crystal & symmetry & case & theory & remark & highest zone-center phonon frequency [cm⁻¹] & experimental value \\
\hline
SnZnCuTi & Pmmm & - & PET-OMAD-S (machine-learned potential) & without LO-TO splitting & 278 & - \\
CdRbClBr$_{2}$ & P2$_{1}$/m & -0.75% (001) biaxial strain & r2SCAN & without LO-TO splitting & 254 & - \\
GaAgNiSr & R3m & in the SrNiCuGa lattice & r2SCAN & without LO-TO splitting & 242 & - \\
RhLaGe$_{3}$ & I4mm & - & r2SCAN & without LO-TO splitting & 255 & highest zone-centre phonon = 267.1 cm⁻¹ (body-centred tetragonal, non-centrosymmetric, single crystal, 10 K, Raman scattering) \\